DFT results

As measured, unstrained Cu2O (Pn-3m) has a highest zone-centre phonon of 79 meV (Γ4- (Γ15-) mode).
Q: What does PET-OMAD-S (machine-learned potential) give for Cu2O [Pn-3m] (-1.2% biaxial strain in the (111) plane) (remark: without LO-TO splitting)?
A: The highest optical phonon frequency at Γ is 664 cm⁻¹.

Task: estimate the PBEsol result for AuGa2 [Fm-3m] (remark: without LO-TO splitting).
Answer: highest optical phonon frequency at Γ 148 cm⁻¹

Q: What does PET-OMAD-S (machine-learned potential) give for trigonal CdHgTe$_2$ [P3m1, trigonal] (+0.5% uniaxial strain parallel to [11$\bar{2}$0]) (remark: without LO-TO splitting)?
A: The highest optical phonon frequency at Γ is 142 cm⁻¹.

Q: What does PBEsol give for monoclinic Cu$_2$InAlO$_4$ [C2/m, monoclinic] (remark: without LO-TO splitting)?
A: The highest optical phonon frequency at Γ is 706 cm⁻¹.

Q: What does PET-OMat-S (machine-learned potential) give for CsCl-type AuMn (remark: not the ground state; without LO-TO splitting)?
A: The highest optical phonon frequency at Γ is 158 cm⁻¹.

Q: What does PET-OMat-S (machine-learned potential) give for tetragonal CoAgAl$_2$ [P4/mmm, tetragonal] (-3% biaxial strain in (001), no Poisson relaxation) (remark: without LO-TO splitting)?
A: The highest optical phonon frequency at Γ is 337 cm⁻¹.

Q: What does MACE-MPA-0 (machine-learned potential) give for NbWCrN3 [P3m1] (remark: not the ground state; without LO-TO splitting)?
A: The highest optical phonon frequency at Γ is 572 cm⁻¹.

Task: estimate the MACE-MPA-0 (machine-learned potential) result for wurtzite SnC (remark: without LO-TO splitting).
Answer: highest optical phonon frequency at Γ 488 cm⁻¹

Task: estimate the PBEsol result for trigonal CdSn$_2$SSe$_2$ [P3m1, trigonal] (remark: without LO-TO splitting).
Answer: highest optical phonon frequency at Γ 198 cm⁻¹

Q: What does PBEsol give for orthorhombic Mg$_3$ZnO$_4$ [Cmmm, orthorhombic] (+2.4% equibiaxial strain in (001)) (remark: without LO-TO splitting)?
A: The highest optical phonon frequency at Γ is 531 cm⁻¹.

Q: What does revPBE give for orthorhombic Ge$_7$Si [Amm2, orthorhombic] ([001]–[100] shear strain: +6.75%) (remark: without LO-TO splitting)?
A: The highest optical phonon frequency at Γ is 372 cm⁻¹.

Q: What does PET-OMat-S+D3(BJ) (machine-learned potential) give for a sheet of Bi$_2$Te$_2$Se (-2% equibiaxial in-plane strain) (remark: without LO-TO splitting)?
A: The highest optical phonon frequency at Γ is 178 cm⁻¹.

Task: estimate the PBEsol result for rhombohedral ScInN$_2$ [R$\bar{3}$m, rhombohedral] (remark: without LO-TO splitting).
Answer: highest optical phonon frequency at Γ 578 cm⁻¹

Q: What does RPBE give for trigonal ZrVN$_2$ [P$\bar{3}$m1, trigonal] (remark: doubtful; without LO-TO splitting)?
A: The highest optical phonon frequency at Γ is 512 cm⁻¹.

Q: What does LDA give for rhombohedral MgSnCSe [R3m, rhombohedral] (remark: without LO-TO splitting)?
A: The highest optical phonon frequency at Γ is 649 cm⁻¹.

Q: What does PET-OMAD-S (machine-learned potential) give for AuSn8Sb [C222] (remark: without LO-TO splitting)?
A: The highest optical phonon frequency at Γ is 135 cm⁻¹.

Q: What does PET-MAD-S 1.6 (machine-learned potential) give for rhombohedral GaInPSb [R3m, rhombohedral] (remark: without LO-TO splitting)?
A: The highest optical phonon frequency at Γ is 330 cm⁻¹.

Experimentally, InN (F-43m) has a highest zone-centre phonon of 457 cm⁻¹ (film, Raman scattering).
Q: What does GFN1-xTB (tight binding) give for cubic InN (-4.5% biaxial strain in (001), no Poisson relaxation) (remark: without LO-TO splitting)?
A: The highest optical phonon frequency at Γ is 476 cm⁻¹.

Q: What does PBEsol give for KBaZrNbO6 [F-43m] (+1.6% biaxial strain in the (001) plane, other dimensions held) (remark: without LO-TO splitting)?
A: The highest optical phonon frequency at Γ is 798 cm⁻¹.

In the lab, unstrained ZnS (F-43m) shows a highest zone-centre phonon of 277 cm⁻¹ (Raman scattering at room temperature).
Task: estimate the PET-OMat-S+D3(BJ) (machine-learned potential) result for 4H-ZnS [P63mc] (-1.6% biaxial strain in the (0001) plane) (remark: without LO-TO splitting).
Answer: highest optical phonon frequency at Γ 350 cm⁻¹

Task: estimate the PET-OMAD-S (machine-learned potential) result for monoclinic YGa$_2$AlN$_4$ [Pm, monoclinic] (remark: without LO-TO splitting).
Answer: highest optical phonon frequency at Γ 784 cm⁻¹

Q: What does PET-MAD-S 1.6+D3(BJ) (machine-learned potential) give for NaCuSe [P4/nmm] (+2.4% biaxial strain in the (110) plane, other dimensions held) (remark: without LO-TO splitting)?
A: The highest optical phonon frequency at Γ is 191 cm⁻¹.

Q: What does GFN1-xTB (tight binding) give for monoclinic Al$_5$NP$_3$As [Cm, monoclinic] (remark: without LO-TO splitting)?
A: The highest optical phonon frequency at Γ is 481 cm⁻¹.

Q: What does Stillinger-Weber (force field) give for trigonal CdHgSeTe [P3m1, trigonal] (remark: without LO-TO splitting)?
A: The highest optical phonon frequency at Γ is 223 cm⁻¹.